| Compound | Symmetry | System | Method | Result | measured |
|---|---|---|---|---|---|
| HfTiGe2Si2 | F222 | Zr substituting for Ti, 1 in 6 | r²SCAN | lattice constant a 5.042 Å; b 8.652 Å; c-axis lattice parameter 8.856 Å; average distance from the dopant site to its 10 nearest neighbors 2.851 Å; change in average atomic volume 1.219 % | - |
| HfO$_4$W | No. 7 | - | PBEsol | lattice constant a 5.004 Å; b 5.011 Å; c-axis lattice parameter 5.284 Å; mass per unit volume 10.94 g/cm3; mean nearest-neighbour (NN) spacing 2.039 Å; conventional-cell β 102.5 deg | - |
| Nb$_2$P$_3$Ta | No. 9 | - | PBEsol | lattice constant a 4.690 Å; b 14.07 Å; c-axis lattice parameter 6.108 Å; mass per unit volume 8.203 g/cm3; mean nearest-neighbour (NN) spacing 2.515 Å; conventional-cell β 112.6 deg | - |
| Te | No. 5 | - | LDA | lattice constant a 7.369 Å; b 4.256 Å; c-axis lattice parameter 5.913 Å; mass per unit volume 6.856 g/cm3; mean nearest-neighbour (NN) spacing 2.893 Å; mean interatomic distance between tellurium and its 2 nearest neighbouring atoms 2.894 Å | Te (hcp): density 6240 kg/m³ |
| CuGaSeTe | No. 9 | - | PBE | lattice constant a 8.329 Å; b 8.330 Å; c-axis lattice parameter 7.157 Å; mass per unit volume 5.551 g/cm3; mean nearest-neighbour (NN) spacing 2.493 Å; conventional-cell β 125.0 deg | - |
| orthorhombic Te$_2$W | - | - | PBE+D3(BJ) | lattice constant a 3.477 Å; b 6.255 Å; c-axis lattice parameter 13.57 Å; mass per unit volume 9.880 g/cm3; mean nearest-neighbour (NN) spacing 2.741 Å; average interlayer spacing 6.786 Å | a = 3.496, b = 6.282, c = 14.073 Å (orthorhombic Td, earlier experimental lattice parameter, on the paper's own axes), density 9.49 g/cm³ (orthorhombic) |
| CdZnSe2 | R3m | - | PBEsol | lattice constant a 4.138 Å; c-axis lattice parameter 20.43 Å; mass per unit volume 5.521 g/cm3; mean nearest-neighbour (NN) spacing 2.491 Å; mean interatomic distance between selenium and its 4 nearest neighbouring atoms 2.544 Å | - |
| AlB2P2As | Cm | Ge substituting for P (4-fold site), under +3% of biaxial strain in the (10-10) plane (on the ordered crystal's own axes), 1 in 8 | PBEsol | lattice constant a 5.762 Å; b 3.445 Å; c-axis lattice parameter 9.250 Å; average distance from the dopant site to its 4 nearest neighbors 2.110 Å; change in average atomic volume 1.446 % | - |
| BeP$_2$Si | No. 160 | - | PBEsol | lattice constant a 3.611 Å; c-axis lattice parameter 17.57 Å; mass per unit volume 2.486 g/cm3; mean nearest-neighbour (NN) spacing 2.168 Å; mean interatomic distance between phosphorus and its 4 nearest neighbouring atoms 2.216 Å | - |
| ordered W$_{0.75}$Mo$_{0.25}$SeTe | No. 6 | Cl replacing Te (site 3 of 4), 1-in-8 replacement | r²SCAN+rVV10 | lattice constant a 6.036 Å; b 3.382 Å; c-axis lattice parameter 14.14 Å; average distance from the dopant site to its 3 nearest neighbors 2.649 Å; change in average atomic volume -1.757 % | - |
| CoNi$_3$Si$_4$ | No. 6 | - | PBEsol | lattice constant a 5.117 Å; b 3.262 Å; c-axis lattice parameter 5.611 Å | - |
| CoFe$_6$Ni$_2$Pd | No. 99 | Ga replacing Fe (site 6 of 6), 8.33% Ga doping | r²SCAN | lattice constant a 2.665 Å; c-axis lattice parameter 16.90 Å; average distance from the dopant site to its 14 nearest neighbors 2.695 Å; change in average atomic volume 0.557 % | - |
| BaCCd$_2$Se | No. 156 | As replacing Se, 1 in every 6, with -1% equibiaxial strain parallel to (0001) in the ordered crystal's frame | PBE | lattice constant a 4.233 Å; c-axis lattice parameter 7.769 Å; average distance from the dopant site to its 3 nearest neighbors 2.690 Å; change in average atomic volume -0.293 % | - |
| AlGa$_5$N$_6$ | No. 156 | P replacing N (site 1 of 6), 1-in-24 replacement | PBEsol | lattice constant a 3.197 Å; c-axis lattice parameter 15.62 Å; average distance from the dopant site to its 4 nearest neighbors 2.178 Å; change in average atomic volume 2.748 % | - |
| GeSiO4 | C2221 | - | PBE | lattice constant a 7.180 Å; b 7.188 Å; c-axis lattice parameter 7.116 Å | - |
| epsilon-H$_2$Hf | No. 139 | - | r²SCAN | lattice constant a 3.468 Å; c-axis lattice parameter 4.297 Å | a = 3.461, c = 4.395 Å (diffraction) |
| ordered CdS$_{0.25}$Se$_{0.25}$Te$_{0.5}$ | No. 160 | - | r²SCAN | lattice constant a 4.444 Å; c-axis lattice parameter 43.56 Å | - |
| PSi | - | isolated sheet | PBEsol | lattice constant a 3.506 Å; b 20.34 Å; thickness excluding van der Waals radii 4.753 Å | - |
| C$_2$MoSi | No. 160 | - | PBE | lattice constant a 3.112 Å; c-axis lattice parameter 16.75 Å; mass per unit volume 5.251 g/cm3; mean nearest-neighbour (NN) spacing 1.936 Å; shortest interatomic contact 1.878 Å | - |
| Pt2SSe2Te | P3m1 | - | r²SCAN+D3(BJ) | lattice constant a 3.772 Å; c-axis lattice parameter 10.27 Å | - |
| CCeMo$_2$Si$_2$ | No. 65 | (110) biaxial strain ε$_∥$ = +1%, ordered-cell indexing | PBEsol | lattice constant a 5.869 Å; b 5.974 Å; c-axis lattice parameter 5.351 Å | - |
| β-Si3N4 | P63/m | C substituting for N (site 2 of 2), 1 in 16 | PBEsol | lattice constant a 7.690 Å; c-axis lattice parameter 2.906 Å; average distance from the dopant site to its 3 nearest neighbors 1.815 Å; change in average atomic volume 1.433 % | - |
| rutile-type O$_2$Si | - | B replacing Si, 1-in-8 replacement | r²SCAN | lattice constant a 4.230 Å; c-axis lattice parameter 2.650 Å; average distance from the dopant site to its 6 nearest neighbors 1.920 Å; change in average atomic volume 1.361 % | - |
| MgNaP | No. 36 | - | r²SCAN | lattice constant a 4.292 Å; b 7.431 Å; c-axis lattice parameter 9.341 Å; mass per unit volume 1.745 g/cm3; mean nearest-neighbour (NN) spacing 2.648 Å; mean interatomic distance between phosphorus and its 3 nearest neighbouring atoms 2.501 Å | - |